DFT results

Formula; Space group; System; Functional; Result; experiment
Cr5Fe; Cmmm; -; PET-OMat-S (machine-learned potential); volume 11.5 Å³/atom; -
Ga3Al2P4Sb; R3m; -; SevenNet-0 (machine-learned potential); lowest optical phonon at the zone centre (negative if imaginary) 35.14 cm⁻¹; -
C8H6S2; P21/c; +1.5% uniaxial strain along [001]; PET-OMat-S+D3(BJ) (machine-learned potential); volume 11.7 Å³/atom; unstrained C8H6S2 (P21/c): volume = 11.85 Å³/atom (173 K, diffraction)
HfPdFeGa; I-4m2; +2.4% shear strain between [001] and [110]; HSE06; net moment 0.00 μB/atom; -
MgInGaTe4; I-4; -; HSE06; calculated smallest direct gap 2.001 eV; -
Y2PdZnO6; R-3; -; LAK; calculated band gap 2.26 eV; -
KNa2Au3AsP; Cm; R3m order; PBEsol; "lattice constant a 9.997 Å; lattice constant b 5.768 Å; lattice constant c 7.201 Å; density 7.051 g/cm³; mean distance to the nearest neighbour 2.696 Å"; -
Ru2SiGe; P21; -; r2SCAN; volume 13.7 Å³/atom; -